Os2Pu (Fd-3m) / SOGGA / density of states within about 0.2 eV of the Fermi level: 2.166 states/eV per atom / spin polarisation near the Fermi level: 75.34 % / shear modulus (Hill average): 40.05 GPa / Young's modulus (Hill average): 114.2 GPa / elastic constant C11: 293.5 GPa / elastic constant C12: 234.8 GPa
AlC3Ga2Mn3Sc6 (C2/m), under uniaxial strain of -2.4% in the [100] direction, other dimensions fixed / DFT (PBEsol) / density of states within about 0.4 eV of the Fermi level: 0.426 states/eV per atom / energy relative to the unstrained cell: 7.818 meV/atom / uniaxial stress, positive in tension: -7.095 GPa
BaAgNiAl5 (C2/c) / r2SCAN meta-GGA / calculated band gap: 0.0 eV
Ru7Zr (Fm-3m) / GFN1-xTB (tight binding) (remark: without LO-TO splitting) / top optical phonon: 278 cm-1
BeCP2 (I-42d) / PET-OMat-S (machine-learned potential) / shear modulus (Hill average): 16.58 GPa / Young's modulus (Hill average): 43.26 GPa / elastic constant C11: 37.20 GPa / elastic constant C12: 19.89 GPa / elastic constant C13: 40.13 GPa / elastic constant C33: 144.8 GPa
CaIn2Pb (P4/mmm) / DFT (PBEsol) / lowest optical phonon at the zone centre (negative if imaginary): 59.14 cm⁻¹
Bi3NbO7 (C2221), +0.8% biaxial strain in the (010) plane / r2SCAN meta-GGA (remark: doubtful) / hole mass (harmonic mean over directions): 1.329 m_e
Co3Ge4Ni (Pm), lattice parameters set to Ir3NiGe4 values / r2SCAN meta-GGA / density of states within about 0.2 eV of the Fermi level: 0.595 states/eV per atom
C6H7FO3 (P1), pressurized to 4 GPa / rVV10 / mean electron mass: 1.93 m_e
Ca2HfNbSe6 (P4/mmm), lattice parameters set to Sr2HfNbSe6 values / HSE06 hybrid DFT / calculated band gap: 0.0 eV
HgS (P3_121) / DFT-LDA / volume: 20 Å³/atom; vs lab value: volume = 23.55 Å³/atom (diffraction)
Al2CoCu6Ru3 (Cm), ε_[010] = +4.5%, uniaxial / PET-OMat-S (machine-learned potential) / volume: 13 Å³/atom
Dy2Ge2La2O (I4/mmm) / SevenNet-0 (machine-learned potential) / bulk modulus: 77 GPa
MoSe6W2 (P-6m2) / r2SCAN+D3(BJ) / volume: 21 Å³/atom
Fe4MnNiPt4 (P4mm) / r2SCAN meta-GGA (remark: doubtful: it includes the strain energy of another functional's geometry) / energy of formation: -0.3 eV/atom
Cd3Hg4S3Se4 (R3m) / r2SCAN meta-GGA / density: 8.234 g/cm³ / mean distance to the nearest neighbour: 2.797 Å / lattice constant a: 3.971 Å / lattice constant c: 68.74 Å / mean distance from the Hg site to its 6 nearest neighbours: 2.846 Å
Ta2MoAs6 (C222) / mBEEF / density of states within about 0.2 eV of the Fermi level: 0.413 states/eV per atom
HfLuN4Ti2 (P2/m) / PET-OMat-S (machine-learned potential) / volume: 11 Å³/atom
In3Mg2MnS8 (R-3m), pressurized to 1.5 GPa / HLE17 / density of states within about 0.4 eV of the Fermi level: 0.161 states/eV per atom / spin polarisation near the Fermi level: 95.41 % / largest spin moment on one atom: 4.210 μB
AlB2In2N5 (R3m) / PET-OMat-S (machine-learned potential) (remark: without LO-TO splitting) / top optical phonon: 1214 cm-1
Ge2Pb2Sn (Imm2) / SevenNet-0 (machine-learned potential) (remark: doubtful: it relaxed to a cell whose proportions differ from the given one's by over 8%; without LO-TO splitting) / top optical phonon: 195 cm-1
AsNi5Tl (P4/mmm), lattice parameters set to Ni5AlAs values / r2SCAN meta-GGA / density of states within about 0.2 eV of the Fermi level: 0.195 states/eV per atom
CGeO4 (I-4) / G0W0+BSE / binding energy of the lowest direct exciton: 1.643 eV / energy of the lowest bright exciton: 7.545 eV / onset of strong absorption (10 per μm): 7.423 eV / reflectance at 589 nm: 6.878 % / refractive index at 589 nm: 1.711 / refractive index at 193 nm: 1.990
C4H12Br4CuN2 (C2/c), at 9 GPa / PBEsol+D3(BJ) / net moment: 0.0 μB/atom
Mn3CoIn4 (P4/mmm) / MACE-MPA-0 (machine-learned potential) / shear modulus (Hill average): 34.67 GPa / Young's modulus (Hill average): 90.49 GPa / elastic constant C11: 107.3 GPa / elastic constant C12: 59.31 GPa / elastic constant C13: 67.73 GPa / elastic constant C33: 93.07 GPa
TiWNiAl5 (P2), +1.5% uniaxial strain along [010] / r2SCAN meta-GGA / reflectance at 589 nm: 47.82 % / refractive index at 589 nm: 3.513 / extinction coefficient at 589 nm: 2.562 / refractive index at 193 nm: 1.729 / extinction coefficient at 193 nm: 2.885
As6GaIn6Sb (R3m), biaxially strained by +3.6% in the (0001) plane / r2SCAN meta-GGA / lattice constant a: 4.478 Å / lattice constant c: 72.88 Å / density: 5.233 g/cm³ / mean distance to the nearest neighbour: 2.651 Å / shortest distance from In to its first shell of neighbours: 2.640 Å / longest distance from In to its first shell of neighbours: 2.789 Å
GaTa2W3 (Cmmm) / DFT (PBEsol) / density of states within about 0.2 eV of the Fermi level: 0.630 states/eV per atom
ZnTe (P42/mnm) / PBEsol+U / calculated smallest direct gap: 1.609 eV; vs lab value: ZnTe (F-43m): band gap = 2.39 eV (2 K)
BiSTeTl (R3m), lattice parameters set to KBiSTe values / DFT (PBEsol) / mean distance to the nearest neighbour: 3.000 Å / mean distance from the Tl site to its 6 nearest neighbours: 3.327 Å
Ti3MoC4 (R-3m) / DFT (PBEsol) / bulk modulus: 292 GPa
NRu2Zr (P4/nmm), lattice parameters set to ZrNb2N values / r2SCAN meta-GGA (remark: doubtful) / shear modulus (Hill average): 64.43 GPa / Young's modulus (Hill average): 160.4 GPa / elastic constant C11: 200.9 GPa / elastic constant C12: 50.69 GPa / elastic constant C13: 78.96 GPa / elastic constant C33: 132.8 GPa